DFT results

SnMnSe3 (R3, No. 146) (alternating spin-up and spin-down (0001) planes) was studied in DFT-PBE, where its cell volume per atom equals 24.8 A^3/atom. TiRuSr2O6 (P4/mmm, No. 123) ((001) biaxial strain, ε = +0.8%) was studied in DFT (LDA) (remark: doubtful), where its maximum atom-resolved spin moment equals 0.068 Bohr magnetons. Within DFT-PBE, VMgPBr (P4/mmm, No. 123) is found to have a net magnetization of 0.00 μ_B/atom. rock-salt cesium iodide ((001) biaxial strain, ε = +1.5%) was studied in DFT-PBEsol, where its calculated smallest valence-to-conduction band gap at the same k-point equals 3.841 eV. Experiment gives unstrained CsI (Pm-3m) a band gap of 6.2 eV. CrZrHfN3 (Imm2, No. 44) was studied in DFT-PBE (remark: doubtful), where its D(E) averaged from about 0.2 eV below to about 0.2 eV above EF equals 0.426 states/eV per atom. An ultrathin sheet of ordered ScAsSe0.5S1.5Te was studied in DFT-PBEsol (remark: doubtful), where its ionization energy equals 6.05 eV. Zr4Al2CN (P-3m1) (+1.2% biaxial strain in the (0001) plane) was studied in DFT-PBEsol, where its D(E) averaged from about 0.2 eV below to about 0.2 eV above EF equals 0.351 states/eV per atom, its strain energy Es equals 3.647 meV atom⁻¹ and its average in-plane normal stress (+ tensile, − compressive) equals 3.131 GPa. Within DFT-PBE, Co4HfZrSi4 (C2/m) (-0.75% uniaxial strain along [001]) is found to have a cell volume per atom of 13.5 A^3/atom. CrNbTaN3 (Imm2, No. 44) was studied in DFT (LDA), where its net magnetization equals 0.38 μ_B/atom. Within revPBE, KCO2 (Pbam, No. 55) ([010]–[001] shear strain: +4.5%) is found to have a strain energy Es of 0.188 meV atom⁻¹ and a shear component of the stress tensor of 0.088 GPa. hafnium ditelluride (HfTe2) (P-3m1, No. 164) was studied in DFT (LDA), where its cell volume per atom equals 27.6 A^3/atom. Within PET-OMat-S (machine-learned potential), Ga2PAs (Cm) is found to have a formation energy per atom of -0.37 eV/atom. Sn3Y (Pm-3m, No. 221) was studied in DFT-PBEsol (remark: doubtful), where its D(E) averaged from about 0.2 eV below to about 0.2 eV above EF equals 0.482 states/eV per atom and its mean carrier speed at the Fermi energy equals 7.230 10⁵ m/s. Within MACE-MPA-0 (machine-learned potential), FeMnPdNi (Pmmm) is found to have a modulus of rigidity (Hill average) of 73.05 GPa, a modulus of elasticity (Hill average) of 188.6 GPa, a Poisson's ratio (Voigt–Reuss–Hill average) of 0.291, a longitudinal wave velocity of the polycrystalline aggregate of 5.336 km s⁻¹, an aggregate shear-wave velocity VS of 2.897 km s⁻¹ and a Debye temperature derived from elastic moduli of 407.6 K. Within DFT-PBE, thallium bismuth sulfide (TlBiS2) (R-3m, No. 166) ((0001) biaxial strain, ε = +1.5%) is found to have a strain along the (0001) plane normal of -1.468 %. Within SevenNet-l3i5 (machine-learned potential), TaBiBa2O6 (R-3, No. 148) is found to have an E − E(C2/m) of 0.15 meV atom⁻¹. zinc-blende indium phosphide ((001) biaxial strain, ε = -1.2%) was studied in DFT-r2SCAN, where its calculated smallest valence-to-conduction band gap at the same k-point equals 1.109 eV. Experimentally, unstrained InP (cubic (-43m), F-43m) has a band gap of 1.35 eV. cotunnite-type strontium hydride (Pnma, No. 62) was studied in PET-OMat-S (machine-learned potential), where its cell volume per atom equals 14.9 A^3/atom. Experimentally, it has a volume of 14.93 Å³/atom (293 K, diffraction). Zr2LaRbO6 (Amm2, No. 38) was studied in DFT-PBE, where its cell volume per atom equals 14.7 A^3/atom. CdHgSSe (P3m1) (-0.75% uniaxial strain along [11-20]) was studied in DFT (LDA), where its cell volume per atom equals 25.6 A^3/atom. Within DFT-PBEsol, fcc silver is found to have a cell volume per atom of 16.6 A^3/atom. In experiments on it, the volume is 17.06 Å³/atom (diffraction). Zr6CN5 (P2/m) was studied in DFT-r2SCAN, where its a-axis lattice constant equals 5.653 angstrom, its b lattice parameter equals 3.260 angstrom, its c lattice constant equals 7.972 angstrom, its density ρ equals 7.114 g cm⁻³, its average distance from each atom to its closest neighbor equals 2.290 angstrom and its β (conventional cell) equals 90.02 degrees. ordered GaP0.4As0.4Sb0.2 (Cm, No. 8) ((001) biaxial strain, ε = -3%) was studied in DFT-PBEsol, where its a-axis lattice constant equals 12.87 angstrom, its b lattice parameter equals 3.882 angstrom, its c lattice constant equals 9.826 angstrom, its density ρ equals 5.206 g cm⁻³, its average distance from each atom to its closest neighbor equals 2.373 angstrom and its minimum first-shell coordination distance d_min of As equals 2.418 angstrom. Within MS2, sodium antimonite (NaSbO2) (P4mm, No. 99) ((110) biaxial strain, ε = +2%) is found to have a calculated smallest valence-to-conduction band gap at the same k-point of 1.370 eV. Mo5W3 (Im-3m) was studied in AM05, where its calculated VBM–CBM gap equals 0.00 eV. Within DFT-PBE, ordered Ni3Ge0.5Si0.5 (P4/mmm, No. 123) ((001) biaxial strain, ε = -2%) is found to have a strain energy Es of 8.899 meV atom⁻¹ and an average in-plane normal stress (+ tensile, − compressive) of -6.520 GPa. Within PBE+D3(BJ), GaAuOSe (Pmm2, No. 25) (pressurized to 2 GPa) is found to have a cell volume per atom of 16.4 A^3/atom. CrBaSb2 (I4/mmm, No. 139) was studied in CHGNet 0.3.0 (machine-learned potential) (remark: doubtful: it relaxed to a cell whose proportions differ from the given one's by over 8%), where its cell volume per atom equals 30.4 A^3/atom. An ultrathin sheet of ordered MgI1.25Br0.75 (biaxial in-plane strain ε = +4.5%) was studied in DFT-PBEsol, where its strain energy Es equals 20.89 meV atom⁻¹ and its mean in-plane 2D stress (positive = tensile) equals 1.483 N/m. FeGe2 (Fmmm) (+2% biaxial strain in the (001) plane, other dimensions held) was studied in DFT-PBEsol, where its average distance from each atom to its closest neighbor equals 2.516 angstrom, its minimum first-shell coordination distance d_min of Ge equals 2.553 angstrom and its maximum distance from Ge to its first-shell neighbors equals 3.176 angstrom. VBiO2Se2 (P-6m2, No. 187) was studied in PBE+D3(BJ), where its density ρ equals 7.542 g cm⁻³, its average distance from each atom to its closest neighbor equals 2.496 angstrom, its a-axis lattice constant equals 2.955 angstrom, its c lattice constant equals 13.10 angstrom and its ⟨d⟩ from the Bi site to its 12 NNs equals 3.085 angstrom. cubic calcium hafnate (pressurized to 4 GPa) was studied in GW (G0W0@LDA), where its calculated smallest valence-to-conduction band gap at the same k-point equals 5.811 eV.